DFT results

Task: estimate the PET-OMat-S (machine-learned potential) result for BaCaN4 (C2) (remark: without LO-TO splitting).
Answer: top optical phonon 1594 cm⁻¹

Q: What does HSE12s give for tetragonal Ni2B (I4/mcm) (under an applied pressure of 8 GPa) (remark: without LO-TO splitting)?
A: The top optical phonon is 480 cm⁻¹.

Task: estimate the PET-OMat-S (machine-learned potential) result for TiCu2Al (Fm-3m) (remark: without LO-TO splitting).
Answer: top optical phonon 282 cm⁻¹

Task: estimate the GGA-PBEsol result for cubic KNaCaSn (F-43m) (remark: without LO-TO splitting).
Answer: top optical phonon 153 cm⁻¹

Q: What does r²SCAN+rVV10 give for monoclinic AuTlBr4 (C2/m) (-0.75% (010) biaxial strain) (remark: without LO-TO splitting)?
A: The top optical phonon is 243 cm⁻¹.

Task: estimate the HSE result for Ta3Nb4 (I4/mmm) (remark: without LO-TO splitting).
Answer: top optical phonon 201 cm⁻¹

Experimentally, TaAs2 (monoclinic, C2/m) has a highest zone-centre phonon of 286.3 cm⁻¹ (single crystal, 10 K, polarized Raman scattering).
Q: What does DFT-LDA give for hexagonal TaAs2 (P6422) (remark: without LO-TO splitting)?
A: The top optical phonon is 223 cm⁻¹.

Task: estimate the GFN1-xTB (tight binding) result for trigonal HfW4Se10 (P-3m1) (remark: without LO-TO splitting).
Answer: top optical phonon 264 cm⁻¹